| Compound | Symmetry | Case | Method | Remark | Result | experiment |
|---|---|---|---|---|---|---|
| ScPO4 | Cmmm | - | AK13 | - | average high-frequency dielectric constant 4.059; isotropically averaged refractive index n(λ → ∞) 2.015 | - |
| CsRb<sub>2</sub>InBr<sub>4</sub> | P2/m | - | optB88-vdW | doubtful: it includes the strain energy of another functional's geometry | formation energy -1.78 eV atom⁻¹ | - |
| InAlPAs | R3m | - | r²SCAN | - | lattice parameter a 4.096 Å; unit-cell edge length c 20.02 Å; crystallographic density D<sub>x</sub> 4.243 g/cc; ⟨d<sub>NN</sub>⟩ 2.433 Å; distance from indium to the closest atom in its first coordination shell 2.532 Å; longest In–neighbour distance in the first coordination sphere 2.641 Å | - |
| RbKMgH<sub>4</sub> | I4mm | under 15 GPa | r²SCAN | - | volume change -28.42 % | - |
| CoGe<sub>2</sub> | C2/m | - | r²SCAN | - | formation energy 0.03 eV atom⁻¹ | - |
| Ti<sub>3</sub>NbMoGa<sub>3</sub> | P4mm | - | HSE06 | - | density of states within about 0.2 eV of the Fermi energy 0.605 states/eV per atom | - |
| CdAl<sub>2</sub>S<sub>4</sub> | P-42m | - | HSE06 | without LO-TO splitting | highest phonon wavenumber at q = 0 (without LO–TO splitting) 483 1/cm | CdAl2S4 (I-4): highest zone-centre phonon 447 cm⁻¹ (at room temperature, by Raman scattering, on a single crystal) |
| Al4As3Sb | P-4m2 | - | PBEsol | - | elastic stiffness c13 50.30 GPa; elastic stiffness c33 98.29 GPa; elastic stiffness c44 46.11 GPa; isotropic Poisson ratio (VRH) 0.271; theoretical Vickers hardness (H<sub>v</sub>, empirical model) 5.450 GPa; longitudinal sound velocity v<sub>l</sub> (polycrystalline) 5.441 km/s | - |